Computed values

r2SCAN linear response run on La2MnP2F2 in P-4m2 finished: magnon velocity from linear response = 18.1 km/s
DFT (PBE) run on La2SnS in R-3m finished: magnetization M = 0.00 μ_B/atom
r2SCAN+U run on MnPd₂F₆ (manganese palladium fluoride) in P2 finished: largest local moment = 4.19 μB, saturation magnetization = 0.00 T, energy of the lowest non-ferromagnetic order relative to the ferromagnetic state = -76 meV per magnetic atom
hybrid DFT (HSE06) run on magnesium sulphate in I4₁/amd finished: cell volume per atom = 10.3 A^3/atom [measured: MgSO4 (Pnma): volume = 11.35 Å³/atom (293 K, diffraction)]
DFT (r2SCAN) run on Heusler Co₂TiGa finished: magnetization M = 0.00 μ_B/atom [measured: saturation moment per atom = 0.1875 μB]
G₀W₀@r2SCAN run on potassium bisulfide in P2₁/m finished: smallest direct energy gap from single-shot GW with r²SCAN orbitals and eigenvalues = 5.96 eV, energy difference between the lowest direct and fundamental quasiparticle gaps (G₀W₀, r²SCAN starting point) = 0.00 eV
r2SCANh run on AgZn2BS4 in I-4 finished: calculated E_gap = 2.79 eV
DFT (r2SCAN) run on La₃Pt₂Sn₃ intermetallic in P6̄2m finished: mass density = 9.10 g cm⁻³, energy above the convex hull of competing phases = 74 meV atom⁻¹, cohesive energy = 5.14 eV atom⁻¹, DOS(EF) = 0.50 per eV per atom
r2SCAN+rVV10 run on NdAuSb2 in P4/nmm finished: energy release (−ΔE) on reactive uptake of N₂ = 0.22 eV per molecule
DFT (r2SCAN) run on shandite-type Ni₃Tl₂S₂ finished: mass density = 8.92 g cm⁻³, energy above the convex hull of competing phases = 0 meV atom⁻¹, cohesive energy = 3.77 eV atom⁻¹, DOS(EF) = 0.55 per eV per atom
DFT (r2SCAN) run on Pt5Cu4As in P-1 finished: mass density = 15.42 g cm⁻³, cohesive energy = 4.81 eV atom⁻¹, DOS(EF) = 0.539 per eV per atom
r2SCAN+U run on 4H-barium manganese trioxide finished: calculated E_gap = 2.22 eV